{"compound": "ordered Cs1.5Rb0.5Li2SiO4", "space_group": "No. 1", "method": "GGA-PBEsol", "volume [Å³/atom]": 15.2}
{"compound": "HfSnPtS6", "space_group": "No. 8", "method": "MACE-MPA-0+D3(BJ) (machine-learned potential)", "volume [Å³/atom]": 20.7}
{"compound": "strontium polonide (SrPo)", "space_group": "No. 225", "method": "GGA-PBEsol", "volume [Å³/atom]": 38.6, "observed": "volume 39.23 Å³/atom (diffraction)"}
{"compound": "Ca2AgGaSe4", "space_group": "No. 121", "method": "HSE", "volume [Å³/atom]": 30.3}